Calculated properties

LiW15 (R-3m), close pair by r²SCAN+SOC → average DOS within approximately ±0.4 eV of the Fermi level 0.418 states/eV per atom
rhombohedral Co₆Ru (R-3, no. 148), (10-11) surface, 4.1 Å film by r2SCAN → magnetic moment per atom 1.9 μB/atom
Ga4Se3S (C2/m) by HISS+SOC → theoretical minimum direct energy gap 2.378 eV, direction-averaged hole mass mh (harmonic mean) 0.369 m_e
BaCF (C2/m) by DD-RSH-CAM → theoretical largest Eg near the Fermi energy 6.624 eV, theoretical energy gap between occupied and unoccupied states 6.624 eV
ZrNbSi2As2 (P4mm), Ti substituting for Zr, 1 in 4 by PET-MAD-S 1.6 (machine-learned potential) → substitution energy 0.5 eV
L12 Rh₃Ti by r2SCAN → volume per atom 14 Å³/atom; vs experiment: volume 13.96 Å³/atom (diffraction)
triclinic Ga₂Zn₆SrBa₅ (P1, no. 1), far pair by HSE06 (remark: doubtful: it includes the strain energy of another functional's geometry) → defect pairing energy (negative when pairing is favourable) 0.049 eV
KNaTa2O6 (P4/mmm) by PBEsol (remark: doubtful) → direction-averaged hole mass mh (harmonic mean) 1.529 m_e
rhombohedral ordered AlAs₀.₄Sb₀.₆ (R3m, no. 160) by PET-OMAD-S (machine-learned potential) → softest optical mode frequency at q = 0 (negative if unstable) 37.71 cm^-1
monoclinic WYN₃ (C2/m, no. 12), (010) surface, 7.1 Å film by HSE12s → EA 3.4 eV
Fe4Co3PtNi2 (P4mm), (110) surface, 6.0 Å film by HSE06 (remark: doubtful) → spin polarisation near the Fermi level -31.78 %
orthorhombic RbH₃O₂ (Cmc2₁, no. 36), Cs replacing Rb (Cs_Rb), 1 in 6 by PET-MAD-S 1.6 (machine-learned potential) → substitution energy 0.1 eV